DFT results

Task: estimate the DFT-LDA result for the (010) surface of TaTiO4 (space group Cmmm) (10.2 Å film).
Answer: work function φ 4.60 eV

Task: estimate the r²SCAN result for orthorhombic TiNiSi(001) (film 7.0 angstroms in thickness).
Answer: work function φ 3.93 eV

Task: estimate the r2SCAN+rVV10 result for L10 PdNi(110) (space group P4/mmm) (film 9.4 angstroms in thickness).
Answer: work function φ 5.01 eV

Task: estimate the r²SCAN result for the (11-20) surface of NiCu3 (space group R-3m) (6.2 Å film) (remark: doubtful: the cells may be in different spin or electronic states, so their differences needn't come from the stated change).
Answer: work function φ 4.43 eV

Task: estimate the GGA-PBE result for the (010) surface of PdSeS (space group P21/c) (11.5 Å film).
Answer: work function φ 4.70 eV

Q: What does optB88-vdW give for Ti2NbCN2(10-10) (space group P-3m1) (film 5.3 angstroms in thickness)?
A: The work function φ is 4.20 eV.

Q: What does GGA-PBEsol give for a (110) slab of CoFe intermetallic (approximately 10 Å thick, with Ag on the outermost Fe sites)?
A: The work function φ is 4.87 eV.

Q: What does DFT-LDA give for the (100) facet of titanium molybdenum carbide (TiMoC) (space group I-4m2) (film 8.5 angstroms in thickness)?
A: The work function φ is 4.31 eV.

Q: What does GGA-PBEsol give for a neutral vacancy on the S sublattice (V_S) (next to 2 Hf and 1 Ti) in a sheet of ordered Hf0.5Zr0.25Ti0.25S2 (36 atoms per supercell)?
A: The work function φ is 5.24 eV.

Experimentally, the (001) surface of Nb (Im-3m) has a work function of 4.02 eV (bcc, single crystal, (001) face).
Q: What does MS2 give for Nb(001) (space group Im-3m) (film 4.9 angstroms in thickness)?
A: The work function φ is 3.72 eV.

Task: estimate the GGA-PBEsol result for a neutral Ti vacancy in a sheet of TiSe2 (36-atom cell) (remark: doubtful).
Answer: work function φ 5.79 eV

Q: What does GGA-PBE give for L12 TiPd3(111) (film 6.7 angstroms in thickness)?
A: The work function φ is 4.74 eV.

In the lab, the (001) surface of Au (Fm-3m) shows a work function of 5.47 eV (fcc, single crystal, (001) face).
Q: What does optB88-vdW give for Au(001) (space group Fm-3m) (film 10.2 angstroms in thickness)?
A: The work function φ is 5.36 eV.

Task: estimate the PBE+SOC result for a (110) slab of BeNi intermetallic (approximately 11 Å thick, with Ga on the outermost Be sites).
Answer: work function φ 3.97 eV

In the lab, FeSe (P4/nmm) shows a work function of 5.05 eV (on the (001) face, by laser photoemission, on a cleaved crystal).
Q: What does GGA-PBEsol give for the (10-10) surface of FeSe (space group P63/mmc) (6.4 Å film)?
A: The work function φ is 4.89 eV.

Task: estimate the GGA-PBE result for the (11-20) facet of tantalum tungsten molybdenum nitride (TaW2MoN4) (space group P3m1) (film 7.2 angstroms in thickness).
Answer: work function φ 4.34 eV

Q: What does GGA-PBE give for the (010) surface of TiIrSi2 (space group P21/m) (6.0 Å film)?
A: The work function φ is 4.62 eV.

Q: What does DFT-LDA give for the (010) surface of CdZn3S4 (space group Amm2) (4.7 Å film)?
A: The work function φ is 5.17 eV.

Task: estimate the r²SCAN result for a two-dimensional structure of HfSn2Te3Se3 (remark: doubtful).
Answer: work function φ 5.50 eV

Q: What does GGA-PBE give for the (11-20) surface of HfTaN2 (space group P-6m2) (7.5 Å film)?
A: The work function φ is 4.06 eV.

Measurements on the (111) surface of Pd (Fm-3m) find a work function of 5.55 eV ((111) face).
Task: estimate the GGA-PBE result for face-centered cubic Pd(111) (film 9.1 angstroms in thickness).
Answer: work function φ 5.30 eV

Task: estimate the r²SCAN result for a (001) slab of titanium silicide (TiSi2) (approximately 7 Å thick).
Answer: work function φ 4.49 eV

Task: estimate the DFT-LDA result for the (100) surface of NbCrN (space group P4/nmm) (7.5 Å film) (remark: doubtful: the cells may be in different spin or electronic states, so their differences needn't come from the stated change).
Answer: work function φ 4.24 eV

Q: What does GGA-PBE give for the (100) facet of hafnium germanide (Hf3Ge2) (space group P4/mbm) (film 10.6 angstroms in thickness)?
A: The work function φ is 3.94 eV.

When Lu (P63/mmc) is measured, the work function is 3.14 eV (thermionic).
Q: What does GGA-PBE give for Lu(0001) (space group P6_3/mmc) (film 5.5 angstroms in thickness)?
A: The work function φ is 3.26 eV.

Task: estimate the DFT-LDA result for a two-dimensional structure of Zr2Te2P.
Answer: work function φ 5.29 eV

Task: estimate the GGA-PBEsol result for TaMoCN(11-20) (space group P-6m2) (film 5.8 angstroms in thickness).
Answer: work function φ 3.94 eV

Q: What does GGA-PBE give for the (100) facet of mercury lithium telluride (HgLiTe) (space group Pnma) (film 15.7 angstroms in thickness) (remark: doubtful: the cells may differ in a second way, such as a distortion that only some of them made, so their differences needn't come from the stated change)?
A: The work function φ is 4.47 eV.

In experiments on NiSi (Pnma), the work function is 4.82 eV.
Q: What does vdW-DF2 give for the (010) facet of nickel silicide (NiSi) (space group Pmmn) (film 8.1 angstroms in thickness)?
A: The work function φ is 4.82 eV.

Q: What does GGA-PBEsol give for TiGeSb(100) (space group P4/nmm) (film 5.5 angstroms in thickness)?
A: The work function φ is 4.33 eV.

Experimentally, TaN (phase not stated) has a work function of 4.3 eV (film, approximate, gate metal).
Task: estimate the DFT-LDA result for the (10-10) facet of tantalum nitride (TaN) (space group P6_3/mmc) (film 7.6 angstroms in thickness).
Answer: work function φ 4.64 eV

Q: What does HSE give for OsSbS(001) (space group P2_1/c) (film 11.6 angstroms in thickness)?
A: The work function φ is 4.85 eV.